QSGW predicts that monoclinic Zr2ON2 (C2/m, no. 12) has a calculated electronic band gap of 3.4 eV.

r2SCAN meta-GGA predicts that the (211) facet of cubic ordered ZnSe0.0625S0.9375 (I-43m, no. 217) (remark: may be polar) has a surface formation energy of 0.9 J m⁻².

r2SCAN meta-GGA gives tetragonal CeMg2Si2 (P4/mmm, no. 123) a mean atomic volume of 21 Å³/atom. Measurements on CeMg2Si2 (P4/mmm) find a volume of 20.83 Å³/atom (diffraction).

r2SCAN meta-GGA gives the (0001) facet of rhombohedral Sr2CuO2Br (R-3m, no. 166) (another cut) (remark: may be polar) a surface formation energy of 1.4 J m⁻².